First-principles data

rhombohedral Mg3Al2Se6 (R3, #146) by PET-OMat-S (machine-learned potential) => mean atomic volume 27.1 Å³ per atom
monoclinic In4Sn (C2/m, #12) by GGA-PBEsol => mean atomic volume 25.8 Å³ per atom
tetragonal NbRuSi (P4/nmm, #129) by MACE-MPA-0 (machine-learned potential) => mean atomic volume 15.4 Å³ per atom
hexagonal SrAuSn (P6_3/mmc, #194) by LDA (remark: doubtful: it relaxed to a cell whose proportions differ from the given one's by over 8%) => mean atomic volume 25.4 Å³ per atom; vs experimental value: SrAuSn (Pnma): volume 25.91 Å³/atom (diffraction)
orthorhombic Mg5OSe4 (Immm, #71) by GGA-PBEsol => mean atomic volume 18.0 Å³ per atom
tetragonal CaTiIr2Ge (I-4m2, #119) by GGA-PBEsol => mean atomic volume 18.2 Å³ per atom
tetragonal BeZnTe2 (I-42d, #122) by GGA-PBEsol => mean atomic volume 24.8 Å³ per atom
hexagonal BaCdPb (P6_3/mmc, #194) by r²SCAN => mean atomic volume 35.7 Å³ per atom
orthorhombic MnNiO2 (Cmmm, #65), 12 GPa by GGA-PBEsol => mean atomic volume 8.8 Å³ per atom
trigonal In2AlP2As (P3m1, #156), +0.5% biaxial strain parallel to (0001) by GFN1-xTB (tight binding) => mean atomic volume 24.6 Å³ per atom
orthorhombic MgTaCu2 (Pmmm, #47) by HSE => mean atomic volume 15.2 Å³ per atom
tetragonal TaSc2Ru3 (P4/mmm, #123) by vdW-DF3-opt1 => mean atomic volume 15.8 Å³ per atom
HfZr2CN2 (Imm2) by HSE => mean atomic volume 12.1 Å³ per atom
monoclinic Ta5Mo (C2/m, #12) by WC => mean atomic volume 17.3 Å³ per atom
CuPS3 (P42/mnm) by r²SCAN => mean atomic volume 21.1 Å³ per atom
As4S5 (P21/m) by MACE-MPA-0+D3(BJ) (machine-learned potential) => mean atomic volume 25.3 Å³ per atom; vs experimental value: volume 25.16 Å³/atom (diffraction)
tetragonal Ni2CuIn (I-4m2, #119) by PET-OMat-S (machine-learned potential) => mean atomic volume 13.3 Å³ per atom
orthorhombic Co3Ga2Ge2 (Immm, #71) by r²SCAN => mean atomic volume 12.9 Å³ per atom
Cs4Pt2S2TeSe (Cm), at 6 GPa by r²SCAN => mean atomic volume 28.0 Å³ per atom
monoclinic La2SbS (C2/m, #12) by MACE-MPA-0 (machine-learned potential) => mean atomic volume 30.6 Å³ per atom
RbAgTe (P63/mmc) by LAK => mean atomic volume 36.2 Å³ per atom
orthorhombic ordered Ga2S2Te0.5Se0.5 (Imm2, #44) by GGA-PBEsol => mean atomic volume 24.7 Å³ per atom
tetragonal CdPdAu6 (I4/mmm, #139), 6 GPa by GGA-PBEsol => mean atomic volume 16.3 Å³ per atom
trigonal Pt3SSe2Te3 (P3m1, #156) by rVV10 => mean atomic volume 23.6 Å³ per atom
tetragonal GaNbO4 (I-4, #82) by HSE => mean atomic volume 24.8 Å³ per atom; vs experimental value: GaNbO4 (C2): volume 12.59 Å³/atom (diffraction)
orthorhombic WMoIrCo (Pmmm, #47) by PET-OMat-S (machine-learned potential) => mean atomic volume 14.1 Å³ per atom
rhombohedral Pb4CdSe2Te3 (R3m, #160) by MACE-MPA-0 (machine-learned potential) => mean atomic volume 31.8 Å³ per atom
cubic TaW2 (Fd-3m, #227) by r²SCAN => mean atomic volume 17.3 Å³ per atom
trigonal Zr3VIn2C2 (P3m1, #156) by optB86b-vdW => mean atomic volume 17.0 Å³ per atom
cubic Ta2WNb (F-43m, #216) by TM => mean atomic volume 17.3 Å³ per atom
orthorhombic CsLuScF7 (Amm2, #38) by r²SCAN => mean atomic volume 15.9 Å³ per atom
delafossite CuAlO2 (R-3m, #166), uniaxial [0001] strain of +2% by AM05 => mean atomic volume 10.1 Å³ per atom; vs experimental value: unstrained CuAlO2 (R-3m): volume 10.04 Å³/atom (diffraction)